Computed values

## half-Heusler TiIrSb
r²SCAN+rVV10 results
shear elastic modulus: 72 GPa
elastic modulus (E): 190 GPa

## Nb38 O40 Ta1(1 2 0) surface in P4, tetragonal
r2SCAN results
γ_surf: 1.66 J/m2

## Hf1 In4 Lu8 N20 Sc7 in R3m, rhombohedral
r2SCAN results
incompressibility: 200 GPa

## Al3 Ni2 Pt1 in Cmmm, orthorhombic
r2SCAN results
calculated density: 7.29 g cm⁻³
formation energy with respect to competing phases: 156 meV atom⁻¹
cohesive energy per atom: 4.95 eV atom⁻¹
N(EF): 0.33 per eV per atom

## VO2F in P212121
r²SCAN+rVV10 results
V/N: 11.7 Å³/atom

## F24 K8 Mg7 Ru1 in Pm-3m, cubic
r²SCAN+rVV10 results
V/N: 12.6 Å³/atom

## Cs2HfTe3 in Cmcm, (100) surface
r²SCAN+rVV10 results
ionization potential: 3.63 eV

## Fe2O3 in Ia-3
r²SCAN+U, for its lowest face results
surface energy: 0.98 J/m2

## Ir1 S1 in P4₂/mmc, tetragonal
r²SCAN+rVV10 results
calculated density: 11.08 g cm⁻³
formation energy with respect to competing phases: 356 meV atom⁻¹
cohesive energy per atom: 5.41 eV atom⁻¹
N(EF): 0.77 per eV per atom

## O88 Pt1 Sr7 Ta32 in P1, triclinic, non-spin-polarized
r2SCAN results
calculated density: 7.91 g cm⁻³
cohesive energy per atom: 7.23 eV atom⁻¹

## InBO3 in C2
r2SCAN results
calculated density: 5.68 g cm⁻³
formation energy with respect to competing phases: 108 meV atom⁻¹
cohesive energy per atom: 5.57 eV atom⁻¹

## PbAu8O3(SeO3)7 in P1
HSE06 results
theoretical VBM–CBM gap: 1.05 eV

## Ca1 Na1 P1 in F-43m, cubic
r2SCAN results
net magnetization: 0.00 μB per atom

## Be1 Ga4 Ir6 Zn1(1 1 2) surface in P4mm, tetragonal
r2SCAN results
γ_surf: 1.94 J/m2

## Ca7 F48 Nb8 Sn1 in Cm, monoclinic
r²SCANh results
remark: the magnetic order is undecided
net magnetization: 0.12 μB per atom

## Li3NiFeSc3O8 in R-3m
r²SCAN+U results
highest magnetic moment on any atom: 3.41 μB
magnetisation μ0M: 0.15 T
lowest energy among non-FM spin configurations, referenced to FM: -92 meV per magnetic atom

## Ge1 Na2 O4 Zn1 in Pna2₁, orthorhombic
r2SCAN results
V/N: 13.2 Å³/atom
experimental value: Ge1 Na2 O4 Zn1 (Pc): volume 13.26 Å³/atom (diffraction)

## Ge1 La3 Li3 Ni2(11-21) surface in P-62m, hexagonal, non-spin-polarized
r2SCAN results
γ_surf: 0.88 J/m2

## F2 Ga1 in Pnma, orthorhombic
r2SCAN results
net magnetization: 0.00 μB per atom

## As2 In1 Na1 Sr2 Te1 in C2/m, monoclinic
r²SCAN+rVV10 results
net magnetization: 0.00 μB per atom

## MgP2O6 in C2/c, (11-2) surface
r2SCAN results
remark: may be polar
γ_surf: 0.99 J/m2

## Au1 C2 V3(0001) surface in R-3m, rhombohedral
r2SCAN results
γ_surf: 0.77 J/m2

## Li1 Ni5 Sn3 in P6₃22, hexagonal
r2SCAN results
remark: the magnetic order is undecided
highest magnetic moment on any atom: 0.20 μB
magnetisation μ0M: 0.02 T
abs((N_↑ − N_↓)/(N_↑ + N_↓)) at EF: 6 %
lowest energy among non-FM spin configurations, referenced to FM: 0.0 meV per magnetic atom

## Ba2TiO4 in I4/mmm
r2SCAN results
net magnetization: 0.00 μB per atom

## Co3 Ga4 Ni4 Zn1 in P3m1, trigonal
r2SCAN results
V/N: 11.8 Å³/atom

## Ga3AlO6 in R-3
r2SCAN results
calculated density: 5.90 g cm⁻³
formation energy with respect to competing phases: 21 meV atom⁻¹
cohesive energy per atom: 5.29 eV atom⁻¹

## Mo4 N6 Sc1 in P-31m, trigonal
r2SCAN results
net magnetization: 0.00 μB per atom

## Cr1 Hf2 N4 in Pnma, orthorhombic
r2SCAN results
V/N: 10.4 Å³/atom

## hexagonal Dy₂O₃
a search for hops corrected in HSE06 (with a learned potential, which alone relaxed some or all structures) results
remark: here with no correction for the supercell's size
Em (Cu_i, lowest-barrier path, HSE06): 0.68 eV

## Co3 Ga1 Hf2 in P6₃/mmc, hexagonal
r2SCAN results
E_form: -0.37 eV atom⁻¹

## Al1 C1 Ta2 Zr3 in Fd-3m, cubic
PBEsol results
calculated density: 9.11 g cm⁻³
formation energy with respect to competing phases: 180 meV atom⁻¹
N(EF): 0.94 per eV per atom

## K3 O5 V1(1 1 0) surface in Cm, monoclinic
r2SCAN results
remark: may be polar
γ_surf: 0.52 J/m2